When Al5AsSb4 (R3m) (-2.4% biaxial strain in the (0001) plane) is calculated with PBEsol, the energy relative to the unstrained cell is 12.67 meV/atom and the mean in-plane stress, positive in tension is -3.081 GPa.
We ran r2SCAN on AuCd (P4/mmm) and found that its resistivity times mean free path, ρλ (in the basal plane) is 9.286 10⁻¹⁶ Ω m² and its resistivity times mean free path, ρλ (along c) is 9.243 10⁻¹⁶ Ω m².
When PdAgO$_{2}$ (Pmmm) is calculated with MACE-MPA-0 (machine-learned potential), the volume is 14.0 Å³/atom.
We ran SCAN+rVV10 on BeAg2PbTe3Se (P1) (remark: doubtful: it includes the strain energy of another functional's geometry) and found that its energy of formation is -0.17 eV/atom.
When AlIrF$_{6}$ (R-3) is calculated with LDA, the shear modulus (Hill average) is 43.98 GPa, the Young's modulus (Hill average) is 108.6 GPa, the highest zone-centre vibration of the computed cell is 676.8 cm⁻¹, the energy of mixing from IrF3 and AlF3 in the R-3c structure is 49.08 meV/atom, the transverse speed of sound in a polycrystal is 2.578 km/s and the elastic Debye temperature is 389.1 K.
We ran r2SCAN on VWGe$_{2}$Si$_{2}$ (P4mm) and found that its density of states within about 0.2 eV of the Fermi level is 0.311 states/eV per atom, its Drude plasma energy (mean over directions) is 3.460 eV, its Drude plasma energy (in the basal plane) is 3.949 eV, its Drude plasma energy (along c) is 2.174 eV, its resistivity times mean free path, ρλ (mean over directions) is 20.09 10⁻¹⁶ Ω m² and its resistivity times mean free path, ρλ (in the basal plane) is 15.81 10⁻¹⁶ Ω m².
When GaAl2As2Sb (I-4m2) is calculated with LDA, the volume is 24.3 Å³/atom.
We ran PBEsol on Rb$_{2}$ZrBr$_{5}$I (I4mm) and found that its energy of formation is -1.71 eV/atom.
We ran LDA on CaMgS$_{2}$ (R-3m) and found that its energy of formation is -1.95 eV/atom.
When Al2In2GaN5 (R-3m) is calculated with MACE-MPA-0 (machine-learned potential), the bulk modulus is 207 GPa.
We ran r2SCAN on TlPF$_{6}$ (R-3m) (-0.8% biaxial strain in the (0001) plane) (remark: doubtful: two programs disagree under PBEsol) and found that its volume is 14.6 Å³/atom. Measurements on unstrained TlPF6 (Pa-3) find a volume of 15.64 Å³/atom (diffraction).
We ran PET-OMAD-S (machine-learned potential) on Cs$_{2}$HgGeSe$_{4}$ (I-42m) (-1.2% uniaxial strain along [110]) and found that its volume is 31.2 Å³/atom.